DFT results

Formula & Space group & System & lab value & Theory & Remark & Result \\
\hline
CaGeSi & Imma, orthorhombic & - & - & PET-OMAD-S (machine-learned potential) & - & ΔEf -0.4 eV atom⁻¹ \\
CeAg2In & Fm-3m, cubic & - & - & SevenNet-0 (machine-learned potential) & - & ΔEf -0.3 eV atom⁻¹ \\
Cu3Al & I4/mmm, tetragonal & - & - & LDA (VWN) & doubtful: it includes the strain energy of another functional's geometry & structural energy difference relative to the Fm-3m form -20.78 meV/atom \\
Ba2Cu3S5 & Cmmm, orthorhombic & +3% biaxial strain parallel to (001) & - & hybrid DFT (HSE06) & - & theoretical band gap 0.0 eV \\
SrScZn4 & Pmmm & - & - & hybrid DFT (HSE06) & - & theoretical band gap 0.0 eV \\
cadmium diarsenide (CdAs2) & I4_122, tetragonal & +1.6% axial strain along [001] at fixed cross-section & unstrained CdAs2 (I4122): band gap = 1.0 eV (approximate value, crystalline) & hybrid DFT (HSE06) & - & theoretical band gap 0.7 eV \\
ordered Mg0.5Zn0.5Se & P-4m2, tetragonal & - & - & hybrid DFT (HSE06) & - & theoretical band gap 2.9 eV \\
SrCuYS3 & Cmcm, orthorhombic & - & - & DFT-PBEsol & - & cell volume per atom 21 Å³ per atom \\
Mg2YNi2 & I4/mmm, tetragonal & - & - & DFT-PBEsol & - & ΔEf -0.2 eV atom⁻¹ \\
In3As2Sb & Pmn21 & - & - & PET-MAD-S 1.6 (machine-learned potential) & - & Debye temperature (elastic) 215.3 K \\
Ca3AlO & Pm-3m & - & - & DFT (r2SCAN) & - & average DOS within approximately ±0.2 eV of the Fermi level 0.638 states/eV per atom \\
orthorhombic perovskite yttrium indium oxide & - & pressurized to 1.5 GPa & YInO3 (P63cm) at ambient pressure: highest zone-centre phonon = 611 cm⁻¹ (powder, 295 K, Raman) & DFT (r2SCAN) & without LO-TO splitting & ω_max(Γ) 636 cm-1 \\
La2AlInO6 & R-3 & - & - & hybrid DFT (HSE06) & - & ΔEf -3.0 eV atom⁻¹ \\
SiSSe & C2/m, monoclinic & -3% biaxial strain parallel to (001) & - & DFT (r2SCAN) & - & theoretical band gap 2.6 eV \\
B3N2P & I-4m2, tetragonal & +1.5% uniaxial strain parallel to [100] & - & AM05 & - & ΔE vs. the undeformed cell 2.920 meV/atom; uniaxial stress σ (positive in tension) 8.233 GPa \\
Al5P3BiSb & R3m, rhombohedral & +5.4% [1-100]/[0001] shear strain & - & DFT (r2SCAN) & - & theoretical band gap 0.0 eV \\
Eu2FeH6 & Fm-3m, cubic & +0.5% biaxial strain parallel to (001) & - & PBEsol+SOC & - & magnetization M 1.5 μB/atom \\
potassium lanthanum fluoride (KLaF4) & P4/mmm, tetragonal & keeping the RbLaF4 lattice & - & DFT-PBEsol & - & theoretical minimum direct band gap 6.424 eV \\
CdCo3Al2 & P4/mmm, tetragonal & - & - & DFT (r2SCAN) & - & ρph(300 K) in the ab plane 6.637 μΩ cm; ρc (phonon-limited, 300 K) 11.40 μΩ cm; total EPC strength λ 0.095; mean free path le of conduction electrons at 300 K 22.05 nm \\
Mg3PtPd2 & P4/mmm, tetragonal & - & - & HISS & - & cell volume per atom 16 Å³ per atom \\
GaCl2I & C2/m, monoclinic & pressurized to 1.5 GPa & - & r2SCAN+D3(BJ) & without LO-TO splitting & ω_max(Γ) 420 cm-1 \\
silver hexafluoroantimonate (AgSbF6) & R-3, rhombohedral & - & - & DFT (r2SCAN) & doubtful: it relaxed to a cell whose proportions differ from the given one's by over 8% & εs 5 \\
Al4Sb3As & R-3m & at 6 GPa & - & DFT (r2SCAN) & - & lattice parameter a 3.808 Å; cell parameter along the c axis 39.32 Å; volumetric mass density 5.530 g/cm3; avg. NN distance rNN 2.706 Å; minimum distance from Al to its nearest neighbors 2.609 Å; first-shell Al bond distance (max.) 2.822 Å \\
Co3InAl2 & P4/mmm, tetragonal & - & - & DFT (r2SCAN) & - & volumetric mass density 7.698 g/cm3; avg. NN distance rNN 2.486 Å; lattice parameter a 2.864 Å; cell parameter along the c axis 9.087 Å; mean distance d_avg of the 8 nearest atoms from the In site 2.692 Å \\